| Compound | Symmetry | System | Theory | Remark | Result | observed |
|---|---|---|---|---|---|---|
| Heusler ScPt₂In (110) | - | t_film = 9.2 Å | GGA-PBEsol | - | calculated bandgap energy 0.00 eV | - |
| Mg₂Sc₂Pd₃Pt₉ | I4/mmm | - | r2SCAN+SOC | doubtful: it includes the strain energy of another functional's geometry | energy of mixing ΔE_mix (reference states: MgScPd₆ and MgScPt₆, both in space group P4/mmm) -2.489 meV atom⁻¹ | - |
| chalcopyrite silver gallium telluride | - | In-on-Ga substitution, on 1 of 8 sublattice sites | B1WC | - | calculated widest DOS gap near the Fermi level EF 1.052 eV; calculated gap between the highest occupied and lowest unoccupied levels 1.052 eV | undoped AgGaTe2 (I-42d): band gap = 1.36 eV |
| TmPtP | P-6m2 | - | GGA-PBEsol | - | mean atomic volume 18.6 Å³ per atom | - |
| ScRhPtIn | I-4m2 | (100) surface, 6.4 Å film | GGA-PBEsol | - | electronic DOS in a window of about ±0.2 eV centered on the Fermi energy 0.565 states/eV per atom | - |
| In₂GaPSb₂ (100) | I4̄m2 | t_film = 10.9 Å | HSE06 | - | calculated bandgap energy 1.02 eV | - |
| copper(II) tetracyanoborate | - | neutral C monovacancy (site 1 of 3) in a sheet, 19-atom host supercell | LDA | doubtful | electron affinity χ 7.03 eV | - |
| Ni₂PtF₈ | - | thin (001)-oriented layer, about 8 Å thick, orientation given in the ordered crystal's axes, with chlorine in place of the outermost fluorine | GGA-PBEsol | - | maximum local spin moment 1.657 μ_B | - |